First-principles data

With HSE06+BSE, we obtain for NaRb2TlF6 [R-3] (-1.5% biaxial strain in the (0001) plane) a binding energy of the lowest direct exciton of 2.011 eV, an energy of the lowest bright exciton of 4.134 eV and a refractive index at 589 nm with excitons of 1.604.

With PET-MAD-S 1.6 (machine-learned potential), we obtain for orthorhombic niobium diantimonide (NbSb2) [Immm] (remark: doubtful: it relaxed to a cell whose proportions differ from the given one's by over 8%) a volume of 24.6 Å³ per atom. When NbSb2 (C2/m) is measured, the volume is 22.25 Å³/atom (130 K, diffraction).

Calculations on indium antimonide (InSb) (-2% uniaxial strain along [110]) with LAK yield an energy relative to the unstrained cell of 2.822 meV/atom and a uniaxial stress, positive in tension of -1.130 GPa.

With EAM (force field), we obtain for orthorhombic Au3Pd2 [Immm] a shear modulus (Hill average) of 35.19 GPa, a Young's modulus (Hill average) of 98.92 GPa, a Poisson's ratio (Hill average) of 0.406, a longitudinal speed of sound in a polycrystal of 3.653 km/s, a transverse speed of sound in a polycrystal of 1.455 km/s and an elastic Debye temperature of 194.5 K.

Calculations on L12 CrPt3 [Pm-3m] with BEEF-vdW (remark: doubtful) yield a mean Fermi velocity of 2.752 10⁵ m/s.

With DFT-HSE06, we obtain for rhombohedral Ni5Pb [R32] (remark: doubtful: the run may have ended in a false, metastable or unconverged electronic or spin state) a lowest optical phonon at the zone centre (negative if imaginary) of -326.1 cm⁻¹.

With DD-RSH-CAM, we obtain for orthorhombic ZnAlNO [Pmc2_1] a calculated band gap of 4.52 eV.

With DFT-r2SCAN, we obtain for tetragonal Be2ZnHgS4 [P-42m] (+1% biaxial strain in the (001) plane) a lattice constant a of 5.249 Å, a lattice constant c of 5.340 Å, a density of 4.652 g/cm³, a mean distance to the nearest neighbour of 2.231 Å, a shortest distance from Zn to its first shell of neighbours of 2.351 Å and a longest distance from Zn to its first shell of neighbours of 2.351 Å.

With DFT-r2SCAN, we obtain for trigonal Sr3Ti2HfO9 [P-3m1] a volume of 12.6 Å³ per atom.

Calculations on rhombohedral InAlPSb [R3m] (+2.4% uniaxial strain along [1-100]) with SOGGA yield an energy relative to the unstrained cell of 2.988 meV/atom and a uniaxial stress, positive in tension of 1.671 GPa.

With DFT-r2SCAN, we obtain for Mn2FeZn [P4/mmm] (remark: doubtful: the cell isn't fully relaxed) a magnetic moment of 2.30 μB per atom.

With PBEsol+D3, we obtain for tetragonal K2NaAuO [P4/mmm] a hole mass (harmonic mean over directions) of 1.371 m_e.